Simulation summary

[r²SCAN] Sr3Ca3GeS8 (space group R-3m) (remark: doubtful): static k value = 11.7
[r²SCAN+rVV10] Ti2S2SeTe (space group P3m1): density of states within about 0.2 eV of the Fermi energy = 0.289 states/eV per atom
[HISS] BrIN2Sr4 (space group R-3m): calculated bandgap = 3.33 eV
[BEEF-vdW] HfIn2N2 (space group R-3m) (remark: without LO-TO splitting): maximum zone-center phonon frequency (no LO-TO splitting) = 565 cm^-1
[HSE] BaCaZn (space group P4/nmm): lowest zone-center optical phonon frequency (negative if imaginary) = 28.90 cm^-1
[MACE-MPA-0 (machine-learned potential)] Ti3Pd5 (space group P4/mmm), +3% biaxial strain in the (001) plane: elastic strain energy = 19.31 meV/atom, average in-plane stress (σxx + σyy)/2 (tensile > 0) = 6.425 GPa
[HSE] L12 Rh3Ta (space group Pm-3m), strained +2.25% in shear between [110] and [001]: density of states within about 0.2 eV of the Fermi energy = 0.336 states/eV per atom, Fermi velocity averaged over the Fermi surface = 6.980 10⁵ m/s, elastic strain energy = 4.808 meV/atom, shear stress = 4.758 GPa
[r²SCAN] Cs2PdF6 (space group P-3m1): lowest zone-center optical phonon frequency (negative if imaginary) = 57.65 cm^-1, mean electronic dielectric constant ε∞ = 2.538, long-wavelength refractive index n∞ averaged over polarisation directions = 1.593, birefringence n∥ − n⊥ relative to the optic axis = -0.035
[GGA-PBEsol] GeLi2S2Se2Sr (space group C2), +1% (001) biaxial strain: lowest zone-center optical phonon frequency (negative if imaginary) = 81.10 cm^-1, mean electronic dielectric constant ε∞ = 5.653, long-wavelength refractive index n∞ averaged over polarisation directions = 2.378
[PET-MAD-S 1.6 (machine-learned potential)] Ge2Si2VW (space group C2/m) (remark: without LO-TO splitting): maximum zone-center phonon frequency (no LO-TO splitting) = 379 cm^-1
[HLE17] tetradymite-type Bi2SeTe2: calculated min. direct gap = 0.740 eV; vs lab value: band gap 0.3 eV (kawazulite, rhombohedral tetradymite-type, single crystal, 295 K, infrared reflectance with Kramers-Kronig analysis)
[GGA-PBEsol] CsMg4Sb3 (space group P4/mmm), 2 GPa (remark: without LO-TO splitting): maximum zone-center phonon frequency (no LO-TO splitting) = 284 cm^-1
[HSE] IrNb4 (space group I4/m): enthalpy of formation = -0.35 eV/atom
[HSE] Al2CaSiSn (space group P3m1): enthalpy of formation = -0.26 eV/atom
[LDA (VWN)] Mg5O6Zn (space group R32), +1% (0001) biaxial strain: calculated bandgap = 2.66 eV
[LDA+U] Cl4In3O4V (space group Fmm2): net magnetization = 0.17 μB/atom